Formula & Space group & Case & Theory & Remark & Result & measured \\
\hline
LiPtGa$_2$ & Fm$\bar{3}$m, #225 & - & DFT-PBEsol & - & elastic tensor component C$_{44}$ 71.52 GPa; ν$_{VRH}$ 0.356 & - \\
ScGaO$_3$ & R32, #155 & - & MACE-MPA-0 (machine-learned potential) & - & elastic tensor component C$_{44}$ 68.33 GPa; ν$_{VRH}$ 0.311; longitudinal sound speed in the polycrystalline material 7.535 km/s; aggregate shear-wave velocity V$_S$ 3.942 km/s; θ$_D$ from the mean sound velocity 590.5 K & - \\
face-centered cubic Pt & - & - & DFT-r2SCAN & - & elastic tensor component C$_{44}$ 62.87 GPa; ν$_{VRH}$ 0.407; longitudinal sound speed in the polycrystalline material 3.995 km/s; aggregate shear-wave velocity V$_S$ 1.585 km/s; θ$_D$ from the mean sound velocity 214.8 K & C44 76 GPa (fcc), Poisson's ratio 0.397 (fcc, 298 K, annealed), longitudinal speed of sound 3.96 km/s (298 K), transverse speed of sound 1690 m/s (fcc), Debye temperature 240 K (fcc) \\
HfAlN & P31m, #157 & - & MACE-MPA-0 (machine-learned potential) & - & elastic tensor component C$_{44}$ 49.17 GPa & - \\
ordered Hg$_{0.8}$Zn$_{0.2}$Se$_{0.2}$Te$_{0.8}$ & I$\bar{4}$, #82 & - & Stillinger-Weber (force field) & - & elastic tensor component C$_{44}$ 19.00 GPa; ν$_{VRH}$ 0.343; longitudinal sound speed in the polycrystalline material 2.953 km/s; aggregate shear-wave velocity V$_S$ 1.444 km/s; θ$_D$ from the mean sound velocity 153.0 K & - \\
Ga-III & - & - & DFT (LDA) & - & elastic tensor component C$_{44}$ 7.50 GPa & - \\
CdSnO$_3$ & R32, #155 & - & SevenNet-l3i5 (machine-learned potential) & - & elastic tensor component C$_{44}$ 42.74 GPa; ν$_{VRH}$ 0.360; longitudinal sound speed in the polycrystalline material 5.336 km/s; aggregate shear-wave velocity V$_S$ 2.494 km/s; θ$_D$ from the mean sound velocity 350.8 K & CdSnO3 (perovskite structure, Pnma): longitudinal speed of sound 6.33 km/s (polycrystal), transverse speed of sound 3.38 km/s (polycrystal) \\
Sr2CuCrO4 & P4/mmm & - & PET-OMat-S (machine-learned potential) & not the ground state & elastic tensor component C$_{44}$ 45.58 GPa & - \\
CaPbSe$_2$ & R$\bar{3}$m, #166 & - & MACE-MPA-0 (machine-learned potential) & - & elastic tensor component C$_{44}$ 34.48 GPa; ν$_{VRH}$ 0.255; longitudinal sound speed in the polycrystalline material 3.659 km/s; aggregate shear-wave velocity V$_S$ 2.099 km/s; θ$_D$ from the mean sound velocity 227.2 K & - \\
In3PAs2 & P3m1 & - & DFT-PBE & doubtful & elastic tensor component C$_{44}$ 22.91 GPa; ν$_{VRH}$ 0.295; calculated Vickers hardness (empirical relation) 3.706 GPa; longitudinal sound speed in the polycrystalline material 4.071 km/s; aggregate shear-wave velocity V$_S$ 2.196 km/s; θ$_D$ from the mean sound velocity 238.7 K & - \\
La$_2$TiMoN$_4$ & P$\bar{6}$m2, #187 & - & PET-MAD-S 1.6 (machine-learned potential) & - & elastic tensor component C$_{44}$ 96.29 GPa; ν$_{VRH}$ 0.260; longitudinal sound speed in the polycrystalline material 6.560 km/s; aggregate shear-wave velocity V$_S$ 3.734 km/s; θ$_D$ from the mean sound velocity 527.1 K & - \\
Cd$_6$S$_4$TeSe & R3, #146 & - & Stillinger-Weber (force field) & - & elastic tensor component C$_{44}$ 32.07 GPa & - \\
ordered AlP$_{0.6}$As$_{0.4}$ & I$\bar{4}$m2, #119 & - & PET-MAD-S 1.6 (machine-learned potential) & - & elastic tensor component C$_{44}$ 57.99 GPa; ν$_{VRH}$ 0.250; calculated Vickers hardness (empirical relation) 6.686 GPa; longitudinal sound speed in the polycrystalline material 6.746 km/s; aggregate shear-wave velocity V$_S$ 3.893 km/s; θ$_D$ from the mean sound velocity 463.0 K & - \\
W2Cr5N7 & P-6m2 & - & PET-OMat-S (machine-learned potential) & - & elastic tensor component C$_{44}$ 104.1 GPa; ν$_{VRH}$ 0.251; longitudinal sound speed in the polycrystalline material 7.055 km/s; aggregate shear-wave velocity V$_S$ 4.067 km/s; θ$_D$ from the mean sound velocity 649.6 K & - \\
Hf$_2$Zr$_2$CN$_3$ & R3m, #160 & - & PET-OMat-S (machine-learned potential) & - & elastic tensor component C$_{44}$ 160.2 GPa & - \\
Hg6SSe5 & R3 & on the lattice of Cd6SSe5 & DFT-PBEsol & - & elastic tensor component C$_{44}$ 10.96 GPa; ν$_{VRH}$ 0.394; longitudinal sound speed in the polycrystalline material 3.003 km/s; aggregate shear-wave velocity V$_S$ 1.255 km/s; θ$_D$ from the mean sound velocity 140.0 K & - \\
2H-AlP & - & - & GFN1-xTB (tight binding) & - & elastic tensor component C$_{44}$ 30.79 GPa; ν$_{VRH}$ 0.269; calculated Vickers hardness (empirical relation) 5.572 GPa; longitudinal sound speed in the polycrystalline material 7.224 km/s; aggregate shear-wave velocity V$_S$ 4.062 km/s; θ$_D$ from the mean sound velocity 483.8 K & AlP (F-43m): microindentation hardness 5.5 GPa, Debye temperature 687 K (300 K) \\
cubic perovskite RbPbBr$_3$ & - & - & DFT-r2SCAN & - & elastic tensor component C$_{44}$ 4.02 GPa; ν$_{VRH}$ 0.322 & - \\
In$_4$P$_2$AsBi & R3m, #160 & - & GFN1-xTB (tight binding) & - & elastic tensor component C$_{44}$ 14.50 GPa; ν$_{VRH}$ 0.364; longitudinal sound speed in the polycrystalline material 3.666 km/s; aggregate shear-wave velocity V$_S$ 1.696 km/s; θ$_D$ from the mean sound velocity 182.7 K & - \\
PbCuPF & P4/mmm & - & PET-MAD-S 1.6 (machine-learned potential) & - & elastic tensor component C$_{44}$ 18.67 GPa; ν$_{VRH}$ 0.304; longitudinal sound speed in the polycrystalline material 3.833 km/s; aggregate shear-wave velocity V$_S$ 2.034 km/s; θ$_D$ from the mean sound velocity 253.2 K & - \\
PbBi & P4/mmm, #123 & - & PET-OMAD-S (machine-learned potential) & - & elastic tensor component C$_{44}$ 14.54 GPa; ν$_{VRH}$ 0.412; longitudinal sound speed in the polycrystalline material 2.334 km/s; aggregate shear-wave velocity V$_S$ 0.904 km/s; θ$_D$ from the mean sound velocity 97.99 K & - \\
Mn$_3$Fe$_3$GaGe & P4mm, #99 & - & MACE-MPA-0 (machine-learned potential) & - & elastic tensor component C$_{44}$ 103.0 GPa & - \\
rock-salt ZrC & Fm$\bar{3}$m, #225 & - & DFT-PBE & - & elastic tensor component C$_{44}$ 153.6 GPa; free-carrier plasma energy averaged over all directions 3.157 eV; ρ × λ (directional average) 31.58 10⁻¹⁶ Ω m²; ν$_{VRH}$ 0.205; longitudinal sound speed in the polycrystalline material 8.198 km/s; aggregate shear-wave velocity V$_S$ 4.992 km/s & C44 160 GPa (roughly, at room temperature, from phonon dispersion curves), Poisson's ratio 0.191, longitudinal speed of sound 8.24 km/s (298 K) \\
Sr$_2$CaGa$_3$Sn$_3$H$_3$ & R3, #146 & - & PET-OMat-S+D3(BJ) (machine-learned potential) & - & elastic tensor component C$_{44}$ 33.45 GPa; ν$_{VRH}$ 0.219; longitudinal sound speed in the polycrystalline material 4.098 km/s; aggregate shear-wave velocity V$_S$ 2.459 km/s; θ$_D$ from the mean sound velocity 294.5 K & - \\
L12 Ni$_3$Pt & Pm$\bar{3}$m, #221 & - & DFT-r2SCAN & - & elastic tensor component C$_{44}$ 104.1 GPa; highest spin magnetic moment among all atomic sites 0.827 Bohr magnetons; ν$_{VRH}$ 0.324; longitudinal sound speed in the polycrystalline material 5.180 km/s; aggregate shear-wave velocity V$_S$ 2.644 km/s; θ$_D$ from the mean sound velocity 386.3 K & - \\
GeSb$_2$O$_6$ & R3, #146 & cell parameters taken from SnSb$_2$O$_6$ & SevenNet-l3i5 (machine-learned potential) & - & elastic tensor component C$_{44}$ 25.55 GPa; ν$_{VRH}$ 0.179; longitudinal sound speed in the polycrystalline material 3.744 km/s; aggregate shear-wave velocity V$_S$ 2.341 km/s; θ$_D$ from the mean sound velocity 307.0 K & - \\
MnZnSn$_2$O$_6$ & R3, #146 & - & rigid-ion Morse (force field) & - & elastic tensor component C$_{44}$ 44.17 GPa; ν$_{VRH}$ 0.307; longitudinal sound speed in the polycrystalline material 5.851 km/s; aggregate shear-wave velocity V$_S$ 3.087 km/s; θ$_D$ from the mean sound velocity 452.9 K & - \\
TiWNbCo$_9$ & P4mm, #99 & - & MACE-MPA-0 (machine-learned potential) & - & elastic tensor component C$_{44}$ 145.1 GPa & - \\
MoFeGa2Ge2 & P-4m2 & - & PET-OMat-S (machine-learned potential) & - & elastic tensor component C$_{44}$ 58.69 GPa & - \\
Cd$_2$HgS$_2$Te & P3m1, #156 & - & DFT-PBE & - & elastic tensor component C$_{44}$ 11.50 GPa; ν$_{VRH}$ 0.360; longitudinal sound speed in the polycrystalline material 3.310 km/s; aggregate shear-wave velocity V$_S$ 1.547 km/s; θ$_D$ from the mean sound velocity 167.4 K & - \\
Pb$_2$AlTaO$_6$ & P4/mmm, #123 & - & MACE-MPA-0 (machine-learned potential) & - & elastic tensor component C$_{44}$ 105.3 GPa & - \\
NbMo$_2$CrN$_4$ & P$\bar{3}$m1, #164 & - & MACE-MPA-0 (machine-learned potential) & - & elastic tensor component C$_{44}$ 152.4 GPa; ν$_{VRH}$ 0.306; longitudinal sound speed in the polycrystalline material 8.626 km/s; aggregate shear-wave velocity V$_S$ 4.561 km/s; θ$_D$ from the mean sound velocity 707.4 K & - \\